Calculated properties

Al6AsP2Sb3 (space group Cm) / PBE / mean atomic volume: 25.7 Å3/atom
ZrO2 (space group P42/nmc), +0.5% uniaxial strain along [001] / PET-MAD-S 1.6 (machine-learned potential) / mean atomic volume: 11.3 Å3/atom [experimental value: unstrained ZrO2 (P42/nmc): volume 11.16 Å³/atom (diffraction)]
Mo2Si8TaW (space group Cmm2) / PBE+rVV10L / mean atomic volume: 13.8 Å3/atom
AgAuCd2 (space group Fm-3m) / LDA / mean atomic volume: 17.5 Å3/atom [experimental value: volume 18.35 Å³/atom (diffraction)]
WGeSi (space group I4mm) / SevenNet-0 (machine-learned potential) / mean atomic volume: 14.5 Å3/atom
NbSi4C3Ge2 (space group P3m1), at 12 GPa / PBEsol / mean atomic volume: 12.7 Å3/atom
ordered Ga0.5Al0.5N (space group P3m1), (0001) biaxial strain, ε = -3.6% / PET-OMat-S (machine-learned potential) / mean atomic volume: 10.6 Å3/atom
C2SiTi (space group P3m1), +3% [1-100] uniaxial strain / r2SCAN / mean atomic volume: 11.9 Å3/atom
ordered RuCo2In0.5Al0.5 (space group R-3m) / MACE-MPA-0 (machine-learned potential) / mean atomic volume: 13.2 Å3/atom
CO3Tl2 (space group P6_3/mcm) / PBEsol / mean atomic volume: 16.3 Å3/atom
BaNi2PAs (space group I4mm) / PET-MAD-S 1.6 (machine-learned potential) / mean atomic volume: 19.2 Å3/atom
Ge2NbSi2Ti3 (space group Pmm2), (001) biaxial strain, ε = +0.8% / PBEsol / mean atomic volume: 15.5 Å3/atom
CoAgSn2 (space group Pmn21) / PBEsol / mean atomic volume: 18.4 Å3/atom
Co3NiB2 (space group Fmm2), +0.75% uniaxial strain along [010] / PBE / mean atomic volume: 8.7 Å3/atom
Cd2Zn3Se3Te2 (space group R3m) / MACE-MPA-0 (machine-learned potential) / mean atomic volume: 28.7 Å3/atom
Pb5C3Ge2 (space group P3m1) / LDA / mean atomic volume: 21.5 Å3/atom